Computed values

We ran GGA-PBEsol on a (001)-oriented surface of B20 nickel monosilicide (9.0 Å slab) and found that its E_vac − EF is 4.7 eV. When NiSi (Pnma) is measured, the work function is 4.82 eV.
When a (100)-oriented surface of silver metagermanate (Pmmn) (7.6 Å slab) is calculated with GGA-PBE, the E_vac − EF is 5.3 eV.
We ran r²SCAN on a (11-20)-oriented surface of Co2AsI (P-6m2) (9.0 Å slab) and found that its E_vac − EF is 4.7 eV.
When a (110) film of nickel monoaluminide (thickness t ≈ 8 Å) is calculated with PW91, the E_vac − EF is 4.7 eV.
When a (010)-oriented surface of TiTaSi4 (P21/m) (7.2 Å slab) is calculated with rSCAN, the E_vac − EF is 4.5 eV.
We ran GGA-PBEsol on a (111)-oriented surface of L12 PtNi3 (8.3 Å slab) and found that its E_vac − EF is 5.4 eV.
When a (010)-oriented surface of iridium ditelluride (C2/m) (6.0 Å slab) is calculated with GGA-PBE, the E_vac − EF is 4.9 eV. Experimentally, IrTe2 (P-3m1) has a work function of 5.3 eV (single crystal, (001) face, 298 K, photoemission secondary-electron edge).
We ran GGA-PBEsol on a (0001)-oriented surface of 4H-elemental silver (P63/mmc) (7.0 Å slab) (remark: doubtful: the k-mesh, or the interpolation on it, may be too coarse) and found that its E_vac − EF is 4.7 eV. Experimentally, Ag (phase not stated) has a work function of 4.6 eV (polycrystal, Richardson value with fitted prefactor, thermionic emission).